Compound	Symmetry	Case	Theory	Result	measured
VAu	P4/mmm	ε_[001] = -1.5%, uniaxial	SevenNet-l3i5 (machine-learned potential)	strain energy 0.670 meV atom⁻¹; uniaxial stress σ (positive in tension) -0.859 GPa	-
Co3Rh5	P4/mmm	on the lattice of Co3Pd5	DFT-PBEsol	net magnetic moment μ 0.78 μB/atom	-
α-B2O3	P3121	-	DFT-r2SCAN	theoretical direct band gap 7.605 eV	-
CaCuBr6	R-3	-	GAM	DOS within ~0.2 eV of E_F 1.178 states/eV per atom	-
A15 V3Pt	Pm-3n	-	DFT (LDA)	DOS within ~0.2 eV of E_F 1.474 states/eV per atom	-
Ni7PtSn8	P-3m1	uniaxial strain ∥ [1-100]: -2.25%, transverse dimensions constant	HISS	theoretical electronic band gap 0.00 eV	-
germanium tetrabromide (GeBr4)	I-42m	-	MACE-MPA-0+D3(BJ) (machine-learned potential)	average volume per atom 35.7 Å^3/atom	GeBr4 (P21/c): volume = 34.68 Å³/atom (93 K, diffraction)
CdI2-type SiS2	P-3m1	+6.75% shear strain between [0001] and [1-100]	DFT (LDA)	strain energy 2.372 meV atom⁻¹; shearing stress (τ) 0.542 GPa	-